Calculated properties

Calculations on Al3P2As [I-4m2] with vdW-DF2 (remark: without LO-TO splitting) yield a highest optical phonon frequency at Γ of 419 cm^-1.
Calculations on FeCo2NiB4 [Amm2] (-1.2% uniaxial strain along [001]) with PBEsol yield a magnetic moment per atom of 0.04 μB per atom.
With MACE-MPA-0 (machine-learned potential), we obtain for TiO2(B) a bulk modulus B0 of 167 GPa. Measurements on TiO2 (rutile, P42/mnm) find a bulk modulus of 211.5 GPa (adiabatic).
With PBE, we obtain for NaLaZr2O6 [I-42m] (remark: without LO-TO splitting) a highest optical phonon frequency at Γ of 775 cm^-1.
With EAM (force field), we obtain for Fe2Ni3 [R-3m] ((0001) in-plane biaxial strain of +0.75%) a V/N of 11.0 Å3/atom.
Calculations on Ge3Si2C3 [Amm2] with MS2 (remark: doubtful: it includes the strain energy of another functional's geometry) yield a formation enthalpy of 0.75 eV/atom.
Calculations on GeBi3InTe7 [P3m1] with HSE06@PBE yield a calculated minimum vertical band gap of 0.843 eV.
With GFN1-xTB (tight binding), we obtain for a nanosheet of WMo3SSe7 (under an in-plane biaxial strain of -1%) a directionally averaged hole effective mass (harmonic mean) of 1.076 m_0, a strain energy of 2.079 meV/atom and an average in-plane stress σ2D (+ tensile, − compressive) of -1.063 N/m.
With LDA, we obtain for ε-Ti2N [P42/mnm] a V/N of 11.8 Å3/atom. As measured, Ti2N (P42/mnm) has a volume of 12.37 Å³/atom (diffraction).
With AM05, we obtain for AlB2 [P6/mmm] ((0001) in-plane biaxial strain of -4.5%) an average DOS within approximately ±0.2 eV of the Fermi level of 0.125 states/eV per atom.
Calculations on PrBi2O4Cl [P4/mmm] with PBEsol yield a V/N of 16.8 Å3/atom. Experiment gives it a volume of 17.28 Å³/atom (diffraction).
Calculations on Hf3NbN4 [Pm-3m] with SevenNet-l3i5 (machine-learned potential) yield an isotropic aggregate VP of 5.731 km/s, a shear sound speed (polycrystalline) of 2.865 km/s and a θD from the mean sound velocity of 424.0 K.
Calculations on TiPbS2Se2 [P3m1] with optB88-vdW (remark: doubtful: it includes the strain energy of another functional's geometry) yield a formation enthalpy of -0.65 eV/atom.
With WC, we obtain for BaSrTi2O6 [Amm2] (+2.4% biaxial strain in the (001) plane, other dimensions held) a calculated band-gap energy of 2.11 eV. Measurements on Ba0.5Sr0.5TiO3 (alloy, Pm-3m) find an optical gap of 3.96 eV (film).
Calculations on NiCuAl [I4mm] (+1% biaxial strain in the (100) plane) with PBEsol (remark: doubtful) yield an average in-plane stress (tensile positive) of 0.227 GPa.
With optB86b-vdW, we obtain for B2 YZn an average DOS within approximately ±0.2 eV of the Fermi level of 1.146 states/eV per atom and an average Fermi velocity of 2.940 10⁵ m/s.
With WC, we obtain for Pt2CuAl [P4/mmm] (+3% [110] uniaxial strain) an average DOS within approximately ±0.2 eV of the Fermi level of 0.171 states/eV per atom and an average Fermi velocity of 6.381 10⁵ m/s.
Calculations on ZrCl4 [P2/c] with optB88-vdW (remark: doubtful) yield a directionally averaged hole effective mass (harmonic mean) of 1.553 m_0.
With PBE, we obtain for CuIn2PS2 [I-4m2] a formation enthalpy of -0.39 eV/atom.
Calculations on RuNi [P4/mmm] (+3% shear strain between [001] and [100]) with r2SCAN yield an average DOS within approximately ±0.2 eV of the Fermi level of 1.220 states/eV per atom, an average Fermi velocity of 4.086 10⁵ m/s, a strain energy of 6.383 meV/atom and a τ_shear of 5.689 GPa.
With PBEsol, we obtain for MgCdAl4O8 [F-43m] an electron band mass of 0.34 m_0.
Calculations on Sr2PbSnO6 [I4/m] (under an applied pressure of 6 GPa) with PBE (remark: doubtful) yield a directionally averaged hole effective mass (harmonic mean) of 1.289 m_0.
With r2SCAN, we obtain for AuCu3Sn4 [C2] ((001) in-plane biaxial strain of +0.5%) a maximum distance from Au to its first-shell neighbors of 2.822 Å and an out-of-plane strain normal to (001) of -0.488 %.
With PBE, we obtain for TiTa2NbC4 [Cmmm] an average DOS within approximately ±0.2 eV of the Fermi level of 0.338 states/eV per atom.
With LDA, we obtain for InAl4BN6 [P3m1] a calculated minimum vertical band gap of 1.331 eV.
With PBE+D3, we obtain for InGaN2 [P3m1] a calculated band-gap energy of 0.21 eV. In experiments on In0.5Ga0.5N (alloy, wurtzite, P63mc), the band gap is 1.75 eV (film, 295 K, optical absorption).
With r2SCAN, we obtain for Sb2VMoO8 [Pc] a maximum site-projected spin moment of 1.680 μB.
Calculations on GaAlO3 [R3c] (-1% biaxial strain in the (0001) plane) with PBE yield an a of 4.890 Å, a lattice parameter c of 13.43 Å, a theoretical density of 5.185 g/cm^3, a mean nearest-neighbour distance of 1.891 Å, a shortest bond length from O to its first coordination sphere of 1.882 Å and a maximum distance from O to its first-shell neighbors of 2.108 Å.
With RPBE, we obtain for NiAg2In [P3m1] a lowest optical phonon frequency at Γ (imaginary shown as negative) of 51.25 cm^-1.
Calculations on CaAu2ZrSe4 [Imm2] (cell parameters taken from SrAu2ZrSe4) with PBE yield an average DOS within approximately ±0.2 eV of the Fermi level of 0.146 states/eV per atom.
Calculations on NbSSe [P-6m2] (+1.5% uniaxial strain along [0001]) with PBE+D3(BJ) yield an average transverse strain of -0.078 %.
With MACE-MPA-0 (machine-learned potential), we obtain for Mn2Cu3Ni3 [P-4m2] a bulk modulus B0 of 152 GPa.